Calculated properties

Formula	Space group	Case	Method	Remark	Static dielectric constant κ	expt.
tetragonal ZnMgGeS4	I-4	on the lattice of CdZnGeS4	r2SCAN	-	8	-
tetragonal Al2GaP2As	I-4m2	-	PBEsol	-	12	-
Al4S4TeSe	Imm2	-	PBEsol	-	8	-
rhombohedral SnCa3Sr3S8	R-3m	+3% uniaxial strain along [11-20], other dimensions held	PBEsol	doubtful	12	-
tetragonal OsBeGe	I4mm	-	PBEsol	-	39	-
LN-type TiZnO3	-	+3% biaxial strain in the (0001) plane, other dimensions held	PBEsol	-	47	unstrained TiZnO3 (R-3): static permittivity = 21 (ceramic, microwave frequency)
zincblende AlAs	F-43m	-1% biaxial strain in the (111) plane	PBEsol+D4	-	11	unstrained AlAs (zincblende, F-43m): static permittivity = 10.1 (298 K)
tetragonal Cs2SeCl4Br2	I4/mmm	-3% biaxial strain in the (001) plane	r2SCAN	-	7	-
tetragonal InTlTeS4	I-4	-	r2SCAN	-	23	-
γ-Ca2SiO4	-	-	PBEsol	-	8	-
tetragonal Mg3GeSe4	I-42m	-	r2SCAN	-	10	-
monoclinic LaS2	C2/m	-	r2SCAN	-	15	-
monoclinic VLiF6	C2/m	-2.4% uniaxial strain along [001]	PBEsol	-	8	-
tetragonal LiNaSO4	I-4	-	PBEsol	-	5	-
monoclinic PbK6GeSe6	Cm	-	PBEsol	-	12	-
LiHg2AlSe4	I-4	-	r2SCAN+D3(BJ)	-	14	-
tetragonal V2ScYO8	I-4	-0.75% biaxial strain in the (001) plane	PBEsol	-	21	-
BaNbBiO6	P312	-	r2SCAN+D3(BJ)-ATM	-	18	-
K2HgSiSe4	I-42m	+2.4% uniaxial strain along [001], other dimensions held	PBEsol	-	12	-
tetragonal Al2Se5	I4/m	-2% uniaxial strain along [100]	PBEsol	-	20	-
cubic YK2O6Br	Fm-3m	on the lattice of K2YO6I	r2SCAN+D3(BJ)-ATM	doubtful	25	-
monoclinic Pb2O3	P21/c	at 8 GPa	PBEsol	doubtful	29	Pb2O3 (P21/c) at ambient pressure: static permittivity = 15 (powder, 300 K, dielectric measurement)
Cs3Sc2AlSb3H3	R3	-	PBEsol	-	11	-
trigonal Ba2SH2	P-3m1	at 4.5 GPa	r2SCAN	-	9	-